Formula	Space group	Case	Method	Remark	Result	experiment
Al2GdSi2	P-3m1, No. 164	-	r2SCAN	-	volume per atom 20 A^3/atom	volume = 20.26 Å³/atom (diffraction)
Li3As (lithium arsenide)	P6_3/mmc, No. 194	(10-10) slab, a half layer of Li termination above Li2As, from the bulk band edges	HSE06	-	EA 2.1 eV	-
MgSb2O6	P42/mnm	(100) surface, ending in 3 O over MgSb2	r2SCAN	-	isotropic surface stress f (tensile positive) 1.1 N/m	-
Hf2N2Se	P6_3/mmc, No. 194	terbium at the hafnium position (TbHf), in the growth that favours it most	r²SCAN with HSE06 band edges	-	E_form at the VBM (q = 0) 1.45 eV; E_form at the VBM (q = -1) 1.46 eV	-
InPtLi2	F-43m, No. 216	(111) slab, Li termination above Pt	r2SCAN	-	vacuum work function 2.7 eV	-
Sr3GeO	Pnma, No. 62	(110) slab, a half layer of Sr4Ge2 termination above Sr	r²SCAN+rVV10	-	shift of the outer Ge atoms toward the vacuum, relative to the slab midplane -0.22 Å	-
Cu2HgSiTe3Se	Cm	Cr on Cu's site	r²SCAN+rVV10 with HSE06 band edges	further charges may be stable	number of unpaired electrons (q = +1) 4; number of unpaired electrons (q = 0) 5	-
HgCd3Te4	P-43m	(110) surface, ending in Cd2Te2 over HgCdTe2 and, on the other side, ending in HgCdTe2 over Cd2Te2	r²SCAN+rVV10	-	average surface formation energy 0.34 J/m^2; directionally averaged mean tensile surface stress f 0.3 N/m	-
AlInTe3	Cc, No. 9	silicon at the aluminum position (SiAl)	DD-RSH-CAM	-	ε(+1/0) − E_v 1.31 eV; E_c − ε(+1/0) 0.52 eV; ε(0/−1) − E_v 1.35 eV; E_c − ε(0/−1) 0.48 eV	-
monoclinic gallium(III) oxide	-	beryllium–magnesium defect pair (BeGa–MgGa)	HSE06	the host may rearrange around Be_Ga–Mg_Ga(+1)	net spin moment at charge +1 1 μ_B	-
AuBaSF	Cmme, No. 67	nitrogen at the sulfur position (NS)	r²SCAN with HSE06 band edges	-	emission bandwidth at room temperature for hole capture by a center of charge -1 0.36 eV	-
La2Si2O7 (lanthanum disilicate)	P1, No. 1	vacant lanthanum site (VLa), site 1a at 0.06 0.53 0.48	r²SCAN with HSE06 band edges	-	300 K emission peak width (FWHM) for capture of a CBM electron by the -2 charge state 0.81 eV	-
spinel Sc2CdSe4	-	antisite selenium on the cadmium sublattice (SeCd), in the growth that favours it most	r²SCAN+rVV10 with HSE06 band edges	further charges may be stable	defect formation energy at mid-gap 1.18 eV	-
calcite-type indium borate	-	tin at the indium position (SnIn), in the growth that favours it most	r²SCAN with HSE06 band edges	further charges may be stable	defect formation energy at mid-gap -0.72 eV	-
AgDy3GeS7	P6_3, No. 173	zirconium at the dysprosium position (ZrDy)	r²SCAN with HSE06 band edges	-	unpaired electron count excluding 4f shells at charge +1 0.00; unpaired electron count excluding 4f shells at charge 0 1; unpaired electron count excluding 4f shells at charge -1 0.00; unpaired electron count excluding 4f shells at charge -3 0.00	-
SnHg2SiP4	I-4, No. 82	(101) slab, a half layer of P termination above Hg, P and Sn	r2SCAN	-	vacuum work function 4.3 eV	-
Rh3YB2	P6/mmm, No. 191	-	r2SCAN	-	E_form -0.8 eV per atom	-
hexagonal tantalum disilicide	-	silicon diffusion via vacancies, path: the easiest	r²SCAN on a learned potential's paths	-	migration energy barrier 0.50 eV	-
monoclinic fergusonite lutetium niobate	-	nickel at the niobium position (NiNb)	r²SCAN with HSE06 band edges	further charges may be stable	number of unpaired electrons (q = +3) 0.00; number of unpaired electrons (q = +2) 3; number of unpaired electrons (q = 0) 1; number of unpaired electrons (q = -1) 4; number of unpaired electrons (q = -2) 3; number of unpaired electrons (q = -3) 2	-
SrSbS2F	P-1, No. 2	antisite strontium on the antimony sublattice (SrSb), site 2i at 0.27 0.6 0.63, in the growth that favours it most	r²SCAN+rVV10 with HSE06 band edges	-	defect formation energy at mid-gap 0.68 eV	-
Sc4ZrN5	Immm	(011) surface, ending in half a plane of N over Sc, N, Sc, N and Zr	r2SCAN	-	γ_surf 2.1 J/m^2	-
WS2 (tungsten disulfide)	P-6m2, No. 187	sulfur interstitial (S_i), in the growth that favours it most	r²SCAN+rVV10 with HSE06 band edges	further charges may be stable	defect formation energy at mid-gap 1.81 eV	-
Ge2SiO6	C2/c, No. 15	aluminum at the silicon position (AlSi)	r²SCAN with HSE06 band edges	further charges may be stable	300 K emission peak width (FWHM) for capture of a CBM electron by the 0 charge state 0.80 eV	-
V2Bi4O11	P-1, No. 2	nickel at the vanadium position (Ni_V)	r²SCAN with HSE06 band edges	-	ε(−2/−3) − E_v 1.85 eV; E_c − ε(−2/−3) 1.45 eV	-